First-principles data

PET-MAD-S 1.6 (machine-learned potential) predicts that Ni2AuCd (P4/mmm) (-1% uniaxial strain along [100]) (remark: without LO-TO splitting) has a maximum zone-center phonon frequency (no LO-TO splitting) of 226 cm⁻¹. mBJ predicts that Cs2MoOF5 (#107) ((001) in-plane biaxial strain of -3.6%) has a net magnetization of 0.11 μB/atom. PET-OMat-S (machine-learned potential) predicts that Hf3PdAg2 (#123) (remark: doubtful: it relaxed to a cell whose proportions differ from the given one's by over 8%; without LO-TO splitting) has a maximum zone-center phonon frequency (no LO-TO splitting) of 125 cm⁻¹. HSE06 gives YPd2CuGa2 (P-3m1) a computed band gap of 0.00 eV. r2SCAN predicts that SrNiZn2 (#160) (cell parameters taken from SrNiCu2) has a lowest zone-center optical phonon frequency (negative if imaginary) of 80.32 cm⁻¹. r2SCAN predicts that YScZn2 (Fm-3m) has a ΔE_f of -0.40 eV atom⁻¹. PBEsol gives monoclinic wolframite-type copper tungstate ((010) in-plane biaxial strain of +3%) (remark: not the ground state) a net magnetization of 0.16 μB/atom. PET-OMAD-S (machine-learned potential) predicts that CdHgZn2Te4 (#111) has a mean atomic volume of 31.1 Å^3/atom. PBEsol gives NaLuS2 (R-3m) (+3% biaxial strain in the (0001) plane) a lowest zone-center optical phonon frequency (negative if imaginary) of 115.0 cm⁻¹, an orientationally averaged electronic relative permittivity ε_r,∞ of 5.412, a direction-averaged n(0) of 2.326 and an optical anisotropy Δn (n_e − n_o) of -0.346. PBEsol gives Ti2Mg (#139) a mean atomic volume of 18.3 Å^3/atom. r²SCAN+rVV10 predicts that Hf3MnP4 (P3m1) has a density of states within about 0.2 eV of the Fermi energy of 0.348 states/eV per atom. PBEsol predicts that BaSrAg4 (Immm) (on the lattice of BaSrCu4) has a computed band gap of 0.00 eV. PBEsol predicts that GaBP2 (#115) (remark: without LO-TO splitting) has a maximum zone-center phonon frequency (no LO-TO splitting) of 676 cm⁻¹. HSE06 gives CaAg3Al2 (#65) a mean atomic volume of 19.9 Å^3/atom. HSE06 predicts that In2GaAlSb4 (#6) has a mean atomic volume of 32.0 Å^3/atom. HSE06 predicts that potassium peroxydicarbonate (#167) has a Hill-averaged shear modulus G_H of 5.13 GPa, an isotropic Young's modulus in the Voigt–Reuss–Hill (VRH) scheme of 13.94 GPa, an elastic constant C11 of 28.15 GPa, an elastic constant C12 of 13.01 GPa, an elastic constant C13 of 13.59 GPa and an elastic constant C33 of 17.52 GPa. MS2 predicts that GaGeO3 (#162) (remark: doubtful: it includes the strain energy of another functional's geometry) has a ΔE_f of -1.67 eV atom⁻¹. PBEsol predicts that Mg2ZnCd3Se4Te2 (#1) has an effective mass of electrons of 0.11 m0. PET-OMat-S (machine-learned potential) predicts that ScPtCu (#63) has a bulk modulus of 130 GPa. SevenNet-l3i5 (machine-learned potential) gives V2TaNbN4 (#156) (remark: without LO-TO splitting) a maximum zone-center phonon frequency (no LO-TO splitting) of 628 cm⁻¹. HSE06 predicts that YAgAuIn (#119) has a mean atomic volume of 21.0 Å^3/atom. r2SCAN predicts that RbMoSO6 (#149) has a net magnetization of 0.11 μB/atom. optPBE-vdW predicts that BeCdSeTe (#24) has a ΔE_f of -0.53 eV atom⁻¹. PBEsol+DMFT predicts that MnGaGe (#69) (remark: doubtful: the result may owe much to the strain of another method's geometry) has a largest persistent d-electron local moment in the paramagnet of 2.366 Bohr magnetons and a max. d-shell μ_inst of 2.871 Bohr magnetons. In the lab, Rh (Fm-3m) shows a volume of 13.75 Å³/atom (diffraction). GFN1-xTB (tight binding) gives rhodium (#194) a mean atomic volume of 14.3 Å^3/atom. vdW-DF-cx predicts that Cd2Pb3S3Se2 (#44) has a computed band gap of 1.05 eV. PBEsol gives PtNiAl2 (#119) an elastic constant C13 of 120.4 GPa, an elastic constant C33 of 285.9 GPa, an elastic constant C44 of 66.19 GPa, a polarization-averaged intraband plasma energy of 5.528 eV, a bare in-plane plasma frequency ω_p,ab of 6.110 eV and an intraband plasma energy for polarisation parallel to the c axis of 4.125 eV. As measured, MgMoO4 (C2/m) has an optical gap of 4.97 eV (the energy at which the edge's Urbach tails converge, from 100 to 500 K, by optical absorption, on a single crystal). HISS gives MgMoO4 (C2/c) a computed band gap of 5.28 eV. PBEsol predicts that KSnH (#11) has a transverse sound velocity v_t of the polycrystalline aggregate of 1.720 km/s and a θ_D from the mean sound velocity of 191.1 K. SevenNet-l3i5 (machine-learned potential) predicts that LaSc3 (#187) (remark: without LO-TO splitting) has a maximum zone-center phonon frequency (no LO-TO splitting) of 204 cm⁻¹. r2SCAN gives La3YSc4Sb4 (#107) a density of states within about 0.4 eV of the Fermi energy of 0.973 states/eV per atom. PBEsol predicts that Ca4PCl5 (#12) (remark: without LO-TO splitting) has a maximum zone-center phonon frequency (no LO-TO splitting) of 294 cm⁻¹.